## MgPNS<sub>2</sub> in Cmc2<sub>1</sub>
r²SCAN+rVV10 results
net spin moment: 0.00 μB/atom

## YCr in P6/mmm
r²SCAN results
ρ: 4.17 g/cm³
E<sub>compound</sub> − E<sub>competing</sub> phases: 356 meV atom⁻¹
cohesive energy (E<sub>coh</sub>): 3.45 eV per atom
N(E<sub>F</sub>): 0.57 per eV per atom

## TlZr<sub>2</sub>O<sub>2</sub> in I4/mmm
r²SCAN results
net spin moment: 0.00 μB/atom

## AuZn<sub>2</sub> in P6<sub>2</sub>22
the learned potential PET-MAD, at its own relaxed structure and not DFT's results
mean atomic volume of the MLFF-optimized structure: 15.42 Å³/atom
MLIP formation energy (MLIP-relaxed structures): -0.181 eV per atom
machine-learned force field energy above the hull of competing phases at MLFF-optimised geometries: 30 meV atom⁻¹

## TiTaS<sub>6</sub> in P-1
r²SCAN results
G-modulus: 21 GPa
elastic modulus: 52 GPa

## NiCoScF<sub>7</sub> in P2<sub>1</sub>/c
r²SCAN+U results
formation energy per atom: -3.07 eV per atom

## Mo<sub>2</sub>FeNi<sub>3</sub>Si<sub>3</sub> in Pnma
r²SCAN results
net spin moment: 0.34 μB/atom

## Ca3DyAlTi3O12 in Pc, (11-3) surface
r²SCAN results
surface energy σ: 1.41 J/m²

## AlHf<sub>2</sub>O<sub>3</sub> in Cmcm
r²SCAN results
formation energy per atom: -2.89 eV per atom

## ZrO<sub>2</sub> in P4/nmm
HSE06 results
theoretical smallest valence-to-conduction band separation at the same k-point: 4.27 eV
measured: ZrO2 (monoclinic, P21/c): smallest direct gap = 5.3 eV (electron energy loss spectroscopy)

## CoMoF<sub>7</sub> in P-1
r²SCAN+U+rVV10 results
ρ: 4.11 g/cm³
E<sub>compound</sub> − E<sub>competing</sub> phases: 10 meV atom⁻¹

## Pr<sub>2</sub>RhPt<sub>3</sub> in P6<sub>3</sub>/mmc
r²SCAN results
formation energy per atom: -0.97 eV per atom